SevenNet-l3i5+D3(BJ) (machine-learned potential) predicts that Li2ZnGeS4 in Fmm2 has an atomic volume of 19.3 Å^3/atom. Experiment gives Li2ZnGeS4 (Pc) a volume of 19.84 Å³/atom (296 K, diffraction). PBEsol predicts that orthorhombic SnCu5 in Cmmm, No. 65 has an atomic volume of 13.0 Å^3/atom. PBEsol predicts that tetragonal Ru8Si in I4/mmm, No. 139 ([110] axis strained uniaxially by -1.2%) has an atomic volume of 13.3 Å^3/atom. r²SCAN+D3(BJ) gives monoclinic Zr2TiHfSe8 in C2, No. 5 an atomic volume of 24.5 Å^3/atom. HSE06 gives rhombohedral RuW4Nb2Ta in R-3m, No. 166 an atomic volume of 16.2 Å^3/atom. PET-OMAD-S (machine-learned potential) gives orthorhombic Al2Ga3Ti3 in Pmmm, No. 47 an atomic volume of 15.3 Å^3/atom. r2SCAN predicts that Ga2BPAs2 in Imm2 has an atomic volume of 18.6 Å^3/atom. r2SCAN gives cubic GaAlIr2 in Fm-3m, No. 225 an atomic volume of 13.6 Å^3/atom. PET-OMat-S (machine-learned potential) predicts that tetragonal Ir8Fe in I4/mmm, No. 139 has an atomic volume of 14.1 Å^3/atom. r2SCAN predicts that hexagonal VSe in P63/mmc, No. 194 (remark: not the ground state) has an atomic volume of 19.3 Å^3/atom. As measured, VSe (P63/mmc) has a volume of 16.59 Å³/atom (diffraction). PBEsol predicts that hexagonal Al3AuRh2Hf3 in P-62m, No. 189 has an atomic volume of 17.1 Å^3/atom. HSE06 predicts that orthorhombic Zn4HgS4Te in Imm2, No. 44 has an atomic volume of 22.6 Å^3/atom.